Crystal & Symmetry & Case & Method & Average volume per atom [Å^3/atom] & measured \\
\hline
Cd2 Se3 Zn1 & I$\bar{4}$m2, tetragonal & at 3 GPa & GGA-PBEsol & 25.0 & - \\
Ge2Sn3 & R3m & - & DFT-LDA & 28.4 & - \\
Cu6 Ga1 Zn1 & P$\bar{6}$m2, hexagonal & - & r²SCAN & 12.0 & - \\
BaNiZn & P-6m2 & - & r2SCAN+rVV10 & 24.2 & - \\
Co1 Cu1 La1 Li1 & C2, monoclinic & - & r²SCAN & 18.9 & - \\
Al1 B1 N2 & P3m1, trigonal & at 2.5 GPa & r²SCAN & 8.1 & - \\
Cd1 In2 Mg2 Zn1 & P$\bar{4}$m2, tetragonal & - & PET-OMat-S (machine-learned potential) & 24.2 & - \\
Ca2AsPS6 & R3 & - & r2SCAN+D3(BJ) & 24.1 & - \\
Cs2 K1 Rb1 S1 Se1 & I2$_{1}$2$_{1}$2$_{1}$, orthorhombic & - & GGA-PBEsol & 41.6 & - \\
In3 Ir2 Ta3 & P$\bar{6}$2m, hexagonal & - & r²SCAN & 18.2 & - \\
Au1 Ta5 & Cmmm, orthorhombic & - & r²SCAN & 17.7 & - \\
Ba2 Ca1 Sr1 & Pmmm, orthorhombic & - & GGA-PBEsol & 51.1 & - \\
Al4 Ir1 Ti1 & Cmmm, orthorhombic & - & r2SCAN+SOC & 18.3 & - \\
Ga1 Hf1 Ni6 & P4/mmm, tetragonal & - & DFT-LDA & 11.3 & - \\
V1 Zn3 & Pm$\bar{3}$m, cubic & - & GGA-PBEsol & 13.3 & volume = 14.24 Å³/atom (diffraction) \\
Be1 Cd2 Se8 Zn5 & R3m, rhombohedral & - & MACE-MPA-0 (machine-learned potential) & 24.4 & - \\